Compound & Space group & System & Method & Remark & Result & measured \\
\hline
tetragonal ScGa$_2$AlN$_4$ & P$\bar{4}$2m & - & LDA & doubtful: it includes the strain energy of another functional's geometry & energy of formation -1.43 eV/atom & - \\
AgNiSn2 & P-3m1 & - & PBEsol & - & density 8.682 g/cm³; mean distance to the nearest neighbour 2.621 Å; lattice constant a 4.076 Å; lattice constant c 5.369 Å; mean distance from the Ni site to its 8 nearest neighbours 2.621 Å & - \\
rock-salt LaSe & Fm$\bar{3}$m & - & LDA (VWN) & - & density of states within about 0.2 eV of the Fermi level 0.617 states/eV per atom; mean Fermi velocity 6.599 10⁵ m/s; Drude plasma energy (mean over directions) 5.448 eV; resistivity times mean free path, ρλ (mean over directions) 11.74 10⁻¹⁶ Ω m² & - \\
vacancy-ordered double perovskite Cs$_2$WCl$_6$ & Fm$\bar{3}$m & - & LAK & - & density of states within about 0.2 eV of the Fermi level 1.405 states/eV per atom & - \\
antifluorite Rb$_2$Se & - & - & PBEsol & - & longitudinal speed of sound in a polycrystal 2.744 km/s; transverse speed of sound in a polycrystal 1.460 km/s; elastic Debye temperature 139.7 K & - \\
γ-TiCu & P4/nmm & (110) biaxial strain, ε = -3.6% & PBE & - & volume 13.8 Å³/atom & unstrained TiCu (P4/nmm): volume 14.22 Å³/atom (diffraction) \\
zinc-blende GaAs & F$\bar{4}$3m & uniaxially strained by -1% along [110] & Tersoff (force field) & - & volume 22.5 Å³/atom & unstrained GaAs (F-43m): volume 22.59 Å³/atom (diffraction) \\
cubic BP & - & (110) biaxial strain, ε = -0.75% & PET-OMAD-S (machine-learned potential) & - & volume 11.4 Å³/atom & unstrained BP (F-43m): volume 11.77 Å³/atom (diffraction) \\
SnSiO4 & I-4 & - & r2SCAN & - & volume 17.9 Å³/atom & - \\
bcc Mo & - & - & PBEsol & - & elastic constant C44 107.3 GPa; Poisson's ratio (Hill average) 0.305; longitudinal speed of sound in a polycrystal 6.585 km/s; transverse speed of sound in a polycrystal 3.490 km/s; elastic Debye temperature 467.4 K & C44 109.2 GPa (single crystal, 273 K), Poisson's ratio 0.3 (bcc, 298 K), longitudinal speed of sound 6.29 km/s (293 K), transverse speed of sound 3.4 km/s (293 K), Debye temperature 380 K (bcc, mean value) \\
hexagonal SrCdGe & P$\bar{6}$m2 & - & PBE & - & volume 28.5 Å³/atom & - \\
tetragonal NaZnGe & P4/nmm & - & PBEsol & - & resistivity times mean free path, ρλ (along c) 47.64 10⁻¹⁶ Ω m²; Poisson's ratio (Hill average) 0.274; longitudinal speed of sound in a polycrystal 3.789 km/s; transverse speed of sound in a polycrystal 2.115 km/s; elastic Debye temperature 258.9 K & - \\